{"formula": "TaCo2Al3", "sg": "P4/mmm", "xc": "PBEsol", "average volume per atom [A^3/atom]": 13}
{"formula": "HfTi₃Ta₄Ge₄", "sg": "I4mm", "xc": "r2SCAN", "average volume per atom [A^3/atom]": 17}
{"formula": "In₃GaPSb₃", "sg": "R3m", "case": "at 1 GPa", "xc": "HSE06", "average volume per atom [A^3/atom]": 31}
{"formula": "L10 PtMn", "expt.": "volume 14.66 Å³/atom (diffraction)", "xc": "r2SCAN", "average volume per atom [A^3/atom]": 15}
{"formula": "Cu₂HfS₃", "sg": "P2₁/m", "xc": "r2SCAN", "average volume per atom [A^3/atom]": 19}
{"formula": "AlGaB₂Sb₃As", "sg": "Pm", "xc": "SevenNet-l3i5 (machine-learned potential)", "average volume per atom [A^3/atom]": 22}
{"formula": "MoCo₃Al₂", "sg": "P4/mmm", "xc": "HSE12", "average volume per atom [A^3/atom]": 11}
{"formula": "beta-WP₂", "case": "+2% biaxial strain in the (001) plane", "expt.": "unstrained WP2 (Cmc21): volume 14.64 Å³/atom (diffraction)", "xc": "PET-OMAD-S (machine-learned potential)", "average volume per atom [A^3/atom]": 15}